DFT results

optB88-vdW gives SnTiS<sub>2</sub>Se<sub>2</sub> (P3m1) (remark: doubtful: the gap is so narrow that the bands may be crossed or inverted) a calculated electronic band gap of 0.08 eV.
hybrid DFT (HSE06) gives TiSiO<sub>4</sub> (P2) a calculated electronic band gap of 5.78 eV.
Experimentally, unstrained WS2 (P63/mmc) has a band gap of 1.49 eV (scanning tunnelling spectroscopy). PBE+D3(BJ) gives WS<sub>2</sub> (P6<sub>3</sub>/mmc) (+2.4% (0001) biaxial strain) a calculated electronic band gap of 0.78 eV.
DFT-PBE gives AlY<sub>3</sub>O<sub>6</sub> (Cm) (-1.2% (001) biaxial strain) a calculated electronic band gap of 4.03 eV.
GW (G0W0@PBE) gives InBN2 (R3m) a calculated electronic band gap of 1.52 eV.
Experimentally, SnO2 (rutile, P42/mnm) has a band gap of 3.8 eV (powder, UV-vis-NIR diffuse reflectance). GW (G0W0@PBE) predicts that SnO<sub>2</sub> (P3<sub>2</sub>21) has a calculated electronic band gap of 2.78 eV.
optB88-vdW predicts that ordered Mo<sub>0.25</sub>W<sub>0.75</sub>Te<sub>2</sub> (Pm) (-3.6% [100] uniaxial strain, lateral dimensions fixed) has a calculated electronic band gap of 0.00 eV.
PBE+U gives Fe<sub>4</sub>O<sub>3</sub>F<sub>5</sub> (Cmcm) (remark: not the ground state; doubtful: so small a gap may close between the k-points) a calculated electronic band gap of 0.06 eV.
rev-vdW-DF2 predicts that Bi<sub>2</sub>SnP<sub>2</sub>I<sub>2</sub> (R3m) (at 3 gigapascals) has a calculated electronic band gap of 0.00 eV.
DFT (LDA) predicts that Al<sub>2</sub>InAs<sub>3</sub> (I-4m2) has a calculated electronic band gap of 1.04 eV.
Experiment gives SiC (P63mc) a band gap of 3.26 eV (4H, 300 K). PBE+rVV10L predicts that 4H-SiC (P63mc) has a calculated electronic band gap of 2.19 eV.
Measurements on In0.5Al0.5P (zincblende random alloy, F-43m) find a smallest direct gap of 2.6 eV (film, low-temperature optical absorption). r2SCAN+rVV10 predicts that ordered In<sub>0.5</sub>Al<sub>0.5</sub>P (R3m) (+2.4% [11-20] uniaxial strain, lateral dimensions fixed) has a calculated electronic band gap of 1.43 eV.
r2SCAN0 gives ordered Cd<sub>0.5</sub>Zn<sub>0.5</sub>Te (P3m1) (+1% (0001) biaxial strain) a calculated electronic band gap of 2.47 eV.
Experiment gives TiO2 (TiO2 (B), C2/m) a band gap of 3.0 eV (n-type). GFN1-xTB (tight binding) gives TiO<sub>2</sub>(B) (-3% [010] uniaxial strain, lateral dimensions fixed) a calculated electronic band gap of 2.11 eV.
In experiments on In0.5Ga0.5P (phase not stated), the band gap is 1.83 eV (p-type layer in tandem cell). PBEsol0 predicts that CuAu-ordered In<sub>0.5</sub>Ga<sub>0.5</sub>P (P-4m2) has a calculated electronic band gap of 2.32 eV.
Experimentally, unstrained AlAs (cubic, F-43m) has a band gap of 2.16 eV (indirect). WC predicts that zinc-blende AlAs (F-43m) (+0.75% uniaxial strain along [111]) has a calculated electronic band gap of 1.33 eV.
DFT (r2SCAN) gives ordered PbZr<sub>0.5</sub>Hf<sub>0.5</sub>O<sub>3</sub> (Fm-3m) a calculated electronic band gap of 2.89 eV.
DFT-PBEsol gives BiSbTe<sub>3</sub> (C2) (remark: doubtful: the gap is so narrow that the bands may be crossed or inverted) a calculated electronic band gap of 0.05 eV.
hybrid DFT (HSE06) predicts that CsSnClI2 (Pmmm) (-0.5% uniaxial strain along [010]) has a calculated electronic band gap of 2.36 eV.
DFT-PBEsol gives In2CuP (Cmcm) a calculated electronic band gap of 0.00 eV.
DFT-PBEsol predicts that Ir<sub>2</sub>CoHfSi<sub>4</sub> (Pm) (+3% (001) biaxial strain) has a calculated electronic band gap of 0.00 eV.
PBE0 gives HfSi<sub>2</sub>O<sub>6</sub> (C222) (-2.4% equibiaxial strain in (100), other strain components zero) a calculated electronic band gap of 7.40 eV.
DFT-PBE gives InAuGd (P-62m) a calculated electronic band gap of 0.00 eV.
r2SCAN0 gives Al<sub>2</sub>GaSb<sub>3</sub> (Cc) a calculated electronic band gap of 2.37 eV.
HSE03 gives ordered Sn<sub>0.75</sub>Si<sub>0.25</sub> (P3m1) (-1% (0001) biaxial strain) (remark: doubtful: the step to a band edge, which was taken from another method's bands, may not hold here) a calculated electronic band gap of 0.21 eV.
revPBE predicts that AlScO<sub>3</sub> (R3c) has a calculated electronic band gap of 4.79 eV.
hybrid DFT (HSE06) gives GaSc<sub>2</sub>Y<sub>3</sub>N<sub>6</sub> (P3m1) a calculated electronic band gap of 1.33 eV.
r2SCAN+rVV10 predicts that ordered Sc<sub>0.8</sub>Ga<sub>0.2</sub>N (C2/m) has a calculated electronic band gap of 0.79 eV.
DFT-PBEsol gives alpha-NaS (+2.4% equibiaxial strain in (0001), other strain components zero) a calculated electronic band gap of 0.73 eV.
DFT-PBE gives NiCoRuSi<sub>6</sub> (P3m1) ([11-20] axis strained uniaxially by +2%) a calculated electronic band gap of 0.00 eV.
PBE+D3 gives SnCu<sub>2</sub>CaSe<sub>4</sub> (I-4) (remark: doubtful: the gap is so narrow that the bands may be crossed or inverted) a calculated electronic band gap of 0.02 eV.
DFT-PBE predicts that Ni6MnO8 (R-3m) (remark: doubtful) has a calculated electronic band gap of 0.94 eV.